First-principles data

With r2SCAN+rVV10, we obtain for the (01-11) surface of Pt5Ge [P-3m1] a surface energy per unit area of 1.73 J m⁻².
With DFT (r2SCAN), we obtain for AuK3O2 [#167] a net magnetic moment μ of 0.00 Bohr magnetons per atom.
Calculations on Ca7CdO8 [Fm-3m] with DFT (r2SCAN) yield a net magnetic moment μ of 0.00 Bohr magnetons per atom.
Calculations on a (2-1-16) slab of Ti2Te3 [#148] with DFT (r2SCAN) yield a r2SCAN-calculated energy of nondissociative adsorption of H2 of -0.30 eV.
Calculations on Al2InN3 [#36] with DFT (r2SCAN) yield a net magnetic moment μ of 0.00 Bohr magnetons per atom.
Calculations on LaAl3SiC4 [I4/m] with DFT (r2SCAN) yield an average volume per atom of 12.4 Å³ per atom.
Calculations on a H interstitial defect (H_i) in Al3CuSm [#129] with DFT (r2SCAN) (remark: 4f moments left out) yield a H–host binding energy for a single guest atom of 0.79 eV, a ΔV on adding one H atom of -1.3 Å3 and a change in total magnetization of the cell upon insertion of one H atom of -0.93 μ_B.
Calculations on AlNdCaO4 [#65] with hybrid DFT (HSE06) (remark: without spin-orbit coupling) yield a HSE06 conduction-band complexity factor of 1, a HSE06 electron effective mass along the lightest direction of 0.46 m₀, a me* (HSE06, heaviest direction) of 0.62 m₀, a minimum vertical separation between the two lowest conduction bands near the CBM (HSE06) of 1.63 eV, an assured electron complexity factor (HSE06) of 1 and an assured HSE06 electron DOS effective mass of 0.50 m₀.
Calculations on HfGd4N5 [#166] with DFT (r2SCAN) yield a modulus of rigidity (G) of 126 GPa and a Young's modulus of elasticity of 307 GPa.
With r2SCAN+rVV10, we obtain for TaSr3F11 [#69] a calculated energy band gap of 5.37 eV.
Calculations on Ti4Tl2O9 [#2] with r2SCAN+rVV10 yield an average volume per atom of 13.7 Å³ per atom. Experimentally, Ti4Tl2O9 (C2/m) has a volume of 13.78 Å³/atom (diffraction).
Calculations on Zn3K2O4 [#15] with the study of doping limits (r2SCAN, against HSE06's band edges) yield an n-type Fermi-level limit below EC of -0.36 eV.
Calculations on Al2CuLiSe4 [#7] with r2SCAN+rVV10 yield a calculated density of 4.14 g/cm³, an E_compound − E_competing phases of 9 meV atom⁻¹ and a cohesive energy Ec of 3.99 eV/atom.
With DFT (r2SCAN), we obtain for WTa2Rb2TeO12 [#12] a net magnetic moment μ of 0.00 Bohr magnetons per atom.
With DFT (r2SCAN), we obtain for the (210) surface of Sr12PbBi5PtSc5O36 [P1] (remark: may be polar) a surface energy per unit area of 1.22 J m⁻².
With r2SCAN, against HSE06's band edges, we obtain for interstitial H in HgInAlTe4 [I-4] a donor level below the CBM of 0.58 eV, an acceptor level above the VBM of 1.16 eV, a depth of the defect's deepest level from the nearer band edge of 0.58 eV and an E_f(H_i⁺, EF = E_VBM) of 0.65 eV.